Computed values

| crystal | symmetry | method | result | experiment |
|---|---|---|---|---|
| Si2As2O7 | P321 | r²SCAN+rVV10 | formation enthalpy -2.2 eV atom⁻¹ | - |
| Heusler LuCu2In | Fm-3m | phonons alone in r²SCAN, at 300 K | electron MFP at 300 K from r²SCAN 10.7 nm | - |
| orthorhombic AgBrHgS | Pmma, No. 51 | r²SCAN+D4 | minimum energy spacing between the highest and second-highest valence bands near the band edge 0.00 eV; hole effective mass in the lightest direction 1.00 m₀; effective hole mass mh* along the direction of largest mass 2.56 m₀; VB1–VB2 splitting at the VBM 0.28 eV | - |
| KNi2As2 | I4/mmm | r2SCAN | ρ_calc 5.06 g/cm3; energy of cohesion 3.62 eV atom⁻¹; N(EF) 0.534 per eV per atom | - |
| NiZnGe | F-43m | r2SCAN | ρ_calc 7.47 g/cm3; energy above the convex hull of competing phases 48 meV per atom; energy of cohesion 3.50 eV atom⁻¹; N(EF) 0.42 per eV per atom | - |
| monoclinic BaO₁₀Sc₂Si₃ | P2₁/m, No. 11 | HSE06 | theoretical minimum direct band gap 6.88 eV | - |
| CuHgAlS3 | Pmm2 | HSE06 | formation enthalpy -0.7 eV atom⁻¹ | - |
| hexagonal CFO₃Y | P6̄m2, No. 187 | r2SCAN | formation enthalpy -2.8 eV atom⁻¹ | - |
| monoclinic AuBrO | P2₁/c, No. 14 | HSE06 | theoretical band gap 1.1 eV | - |
| orthorhombic sodium magnesium fluoride NaMg₂F₅ | Cmmm, No. 65 | r2SCAN | ρ_calc 2.96 g/cm3; energy of cohesion 4.67 eV atom⁻¹ | - |
| trigonal potassium barium platinum phosphide KBaPt₂P₂ | P3̄m1, No. 164 | r²SCAN, from the Fermi surface | average Drude plasma frequency 5.39 eV | - |
| cubic Pt-Cu-Bi compound PtCuBi | F4̄3m, No. 216 | r²SCAN+rVV10 | ρ_calc 12.74 g/cm3; energy above the convex hull of competing phases 197 meV per atom; energy of cohesion 4.29 eV atom⁻¹; N(EF) 0.39 per eV per atom | - |
| monoclinic cesium thallium bismuth sulfide CsTlBi₂S₄ | Pm, No. 6 | r2SCAN | high-frequency dielectric constant ε∞ 8.59 | - |
| α-NaAlO2 | R-3m | r²SCAN+rVV10 | net magnetization 0.0 μB per atom | - |
| trigonal bismuth cadmium selenide Bi₄CdSe₇ | P3̄m1, No. 164 | a switching path | ideal polarisation reversal field 0.0 MV/cm | - |
| orthorhombic palladium selenide PdSe₂ | Pnnm, No. 58 | r2SCAN | volume per atom 23 Å3/atom | PdSe2 (Pbca): volume 21.20 Å³/atom (diffraction) |
| alpha-B₂O₃ | P3₁21, No. 152 | r²SCAN+rVV10 | pressure coefficient of the mean refractive index 8.77 10⁻³ per GPa; largest stress-optical coefficient 6.1 per TPa; maximum acousto-optical figure of merit n⁶p²/(ρv³) for longitudinal sound waves 4.25 10⁻¹⁵ s³/kg; largest Brillouin scattering figure of merit n⁷p²/ρv 204.4 10⁻⁹ m² s/kg | - |
| orthorhombic Al₂O₂Se | Cmc2₁, No. 36 | r²SCAN+rVV10 | formation enthalpy -2.5 eV atom⁻¹ | - |
| orthorhombic Th-Pt compound ThPt | Cmcm, No. 63 | anisotropic Eliashberg theory in PBEsol | anisotropic Eliashberg Tc 0.0 K | superconducting temperature 0.44 K (B_f) |
| tetragonal Sc-Zr-Cd compound ScZr₃Cd₄ | I4/mmm, No. 139 | PBE | volume per atom 22 Å3/atom | - |
| orthorhombic IInO | Pmmn, No. 59 | optB86b-vdW | net magnetization 0.0 μB per atom | - |
| monoclinic cesium niobium selenide CsNb₉Se₁₈ | C2/m, No. 12 | r2SCAN | volume per atom 33 Å3/atom | - |
| triclinic BNb₂O₁₁Sb₃ | P1̄, No. 2 | r²SCAN with independent particles and HSE06's gap | electronic contribution to the relative permittivity at the independent-particle level 4.78; Abbe number Vd 19.4; polarization anisotropy of the absorption onset 0.20 eV; photovoltaic efficiency limit for an absorber thickness of 500 nm 0.6 %; absorption coefficient at 589 nm 0.00 per μm | - |
| monoclinic Cd₂Cl₂P | P2₁/c, No. 14 | r²SCAN+rVV10 | net magnetization 0.0 μB per atom | - |
| BaCaPt | Pnma | PBEsol | volume per atom 29 Å3/atom | - |
| monoclinic sodium lithium zinc chloride NaLiZnCl₄ | Pc, No. 7 | r²SCAN+rVV10 | formation enthalpy -1.8 eV atom⁻¹ | - |
| monoclinic Bi₄Cd₂I₂O₇ | P2₁, No. 4 | r²SCAN+D4 | theoretical minimum direct band gap 2.55 eV | - |
| orthorhombic rubidium chromium selenide Rb₂CrSe₂ | Immm, No. 71 | r²SCAN+rVV10 | volume per atom 30 Å3/atom | - |
| trigonal KRhSSe | P3m1, No. 156 | PBE | net magnetization 0.0 μB per atom | - |
| monoclinic cesium titanium oxide Cs₂Ti₂O₅ | C2/m, No. 12 | r2SCAN | net magnetization 0.0 μB per atom | - |
| NaNO3 | R32 | r2SCAN | ρ_calc 2.24 g/cm3; energy above the convex hull of competing phases 18 meV per atom; energy of cohesion 3.86 eV atom⁻¹ | NaNO3 (R-3c): cohesive energy 1795.4 kJ/mol (enthalpy of atomisation at 298 K); NaNO3 (nitratite, R-3c): density 2.29 g/cm³ |
| hexagonal Lu-Mg-Pd compound LuMgPd | P6̄2m, No. 189 | r2SCAN | solar absorptance of a flat surface 31 %; localized surface plasmon resonance quality factor −ε1/ε2 at 633 nm 0.65; 633 nm reflectivity 62 %; visible light transmission (VLT) at 10 nm film thickness 34 % | - |